Task: estimate the RPBE result for B1 cadmium selenide (remark: doubtful).
Answer: density of states within about 0.2 eV of the Fermi level 0.137 states/eV per atom

Q: What does LDA give for RuMnSe₄ [Cmmm]?
A: The density of states within about 0.2 eV of the Fermi level is 0.871 states/eV per atom, the spin polarisation near the Fermi level is 15.83 % and the largest spin moment on one atom is 2.775 μB.

Task: estimate the PBEsol+D3 result for Al4P2AsSb [R3m].
Answer: calculated smallest direct gap 0.749 eV

Task: estimate the PBEsol result for HfMoCN [P-6] (at 12 GPa).
Answer: volume 11.2 Å³/atom

Task: estimate the Tersoff (force field) result for SiO₂ (silica) [Pna2₁] (uniaxial strain ∥ [001]: -1.5%).
Answer: energy relative to the unstrained cell 1.010 meV/atom and uniaxial stress, positive in tension -1.361 GPa

Q: What does PBEsol give for Ge₂TiO₆ [I4/mmm]?
A: The energy of formation is -1.71 eV/atom.

Task: estimate the PBEsol result for Ti₃Si₃N₈ [Pm].
Answer: calculated band gap 1.55 eV

Task: estimate the r2SCAN0 result for rutile titanium dioxide [P4₂/mnm] (-2.4% (100) biaxial strain).
Answer: calculated band gap 4.53 eV
When unstrained TiO2 (rutile, P42/mnm) is measured, the band gap is 3.1 eV.

Task: estimate the PET-OMat-S (machine-learned potential) result for CdSnSeTe [R3m].
Answer: energy of formation -0.37 eV/atom

Q: What does WC give for InTlBi2 [P3m1] (at 6 GPa)?
A: The density of states within about 0.2 eV of the Fermi level is 0.099 states/eV per atom.

Task: estimate the PET-MAD-S 1.6+D3(BJ) (machine-learned potential) result for rhombohedral indium monoselenide.
Answer: volume 29.2 Å³/atom

Q: What does GFN1-xTB (tight binding) give for Ga₂AlAs₃ [P-4m2] (+4.5% (110) biaxial strain)?
A: The volume is 24.1 Å³/atom.

Task: estimate the WC result for Ti2CdPb [Pmmm] (+0.75% biaxial strain in the (001) plane).
Answer: lowest optical phonon at the zone centre (negative if imaginary) 67.00 cm⁻¹

Task: estimate the PBEsol result for FeVO₄ (ferric vanadate) [Cmmm].
Answer: volume 9.1 Å³/atom
Measurements on FeVO4 (Cmcm) find a volume of 11.86 Å³/atom (diffraction).

Task: estimate the r2SCAN+D3(BJ) result for MoSTe [R3m] (uniaxial strain ∥ [1-100]: +2%).
Answer: energy relative to the unstrained cell 4.090 meV/atom and uniaxial stress, positive in tension 3.075 GPa

Task: estimate the r²SCAN result for W₃Pt₂Si₄ [C2/m].
Answer: density of states within about 0.2 eV of the Fermi level 0.450 states/eV per atom

Task: estimate the WC result for Si₂GeN₄ [P2₁/m] (under +3.6% shear between [100] and [010]) (remark: doubtful).
Answer: mean electron mass 0.49 m_e

Task: estimate the vdW-DF-C09 result for cubic hafnia.
Answer: energy of formation -3.78 eV/atom
In experiments on HfO2 (monoclinic, P21/c), the formation enthalpy is -1144.7 kJ/mol (298 K).

Q: What does LDA give for a sheet of PbSeO3 (+1.5% biaxial strain in its plane)?
A: The mean electron mass is 1.09 m_e.

Q: What does LDA (VWN) give for L12 PdCu3 [Pm-3m] (+2% biaxial strain in the (111) plane, other dimensions held)?
A: The density of states within about 0.2 eV of the Fermi level is 0.374 states/eV per atom and the mean Fermi velocity is 6.295 10⁵ m/s.

Task: estimate the PET-OMat-S+D3(BJ) (machine-learned potential) result for MgSnO₂ [P4mm] (at 2 gigapascals).
Answer: lowest optical phonon at the zone centre (negative if imaginary) 203.2 cm⁻¹

Q: What does PBEsol give for CrNbN₂ [P4/mmm] (AFM, alternating (100) planes)?
A: The density of states within about 0.4 eV of the Fermi level is 0.568 states/eV per atom, the largest spin moment on one atom is 2.201 μB and the energy relative to the ferromagnetic start is 93.00 meV per Cr atom.

Q: What does WC give for rhombohedral chromium(III) selenide [R-3] (+1.2% (0001) biaxial strain)?
A: The largest spin moment on one atom is 3.306 μB.
Experimentally, unstrained Cr2Se3 (R-3) has an ordered moment of 2.6 μB (for Cr, 6.5 K, quoted from the magnetic structure study of Adachi et al.).

Q: What does PBEsol give for CdHgZn₃Te₅ [Cm] (uniaxial strain ∥ [001]: +1%)?
A: The longest distance from Hg to its first shell of neighbours is 2.812 Å and the mean transverse strain is -0.378 %.